r²SCAN gives NiPt(CN)6 (Fm-3m) a bulk modulus of 63 GPa.
r²SCAN+rVV10 gives nitrosyl hexafluorophosphate ((NO)(PF6)) (P-1, #2) a bulk modulus of 25 GPa.
r²SCAN predicts that beryllium telluride (BeTe) (P63mc, #186) has a bulk modulus of 59 GPa. In experiments on BeTe (F-43m), the bulk modulus is 66.8 GPa.
r²SCAN+U gives CsCrVO3F3 (Pnma, #62) a bulk modulus of 81 GPa.
r²SCAN gives Gd3Au5O12 (C2/c, #15) a bulk modulus of 129 GPa.
r²SCAN+rVV10 gives Ba9Cd4Sb8Te (Imm2, #44) a bulk modulus of 31 GPa.
r²SCAN gives Be3Si2O7 (P21) a bulk modulus of 120 GPa.
r²SCAN predicts that WAlGe (C2/c, #15) has a bulk modulus of 185 GPa.
r²SCAN+U gives LaCr3O6 (Cmcm, #63) a bulk modulus of 140 GPa.
r²SCAN+rVV10 predicts that (NO)(BF3)(B2F7) (P1, #1) has a bulk modulus of 15 GPa.
r²SCAN predicts that RuIr2ZnGa2SnGe (Pnn2) has a bulk modulus of 155 GPa.
r²SCAN gives CaC6 (R-3m) a bulk modulus of 170 GPa. Experiment gives it a bulk modulus of 119 GPa (rhombohedral, 300 K, synchrotron x-ray diffraction in diamond-anvil cell).
r²SCAN+rVV10 gives K2NaInBi2 (Ibam) a bulk modulus of 19 GPa.
r²SCAN gives Na16Ga4GeTe12 (I23, #197) a bulk modulus of 19 GPa.
r²SCAN predicts that Li2Si (Pnma, #62) has a bulk modulus of 43 GPa.
r²SCAN gives Ca2YN2 (P-3m1, #164) a bulk modulus of 57 GPa.
r²SCAN+rVV10 gives PbPo (P63/mmc) a bulk modulus of 40 GPa.
r²SCAN+U predicts that double perovskite Lu2CoMnO6 has a bulk modulus of 196 GPa.
PBEsol gives CoNi2Ga2Ge (Amm2) a bulk modulus of 159 GPa.
r²SCAN+rVV10 gives La4O4(O2)3 (C2/m, #12) a bulk modulus of 113 GPa.
PBEsol gives Zr2MoN2 (I4/mmm) a bulk modulus of 250 GPa.
r²SCAN gives Sn2Ge (Pnna, #52) a bulk modulus of 46 GPa.
r²SCAN predicts that Ca4Sc3N5 (P-3m1, #164) has a bulk modulus of 71 GPa.
r²SCAN+rVV10 gives (Se6)(Te3Se3) (R3, #146) a bulk modulus of 16 GPa.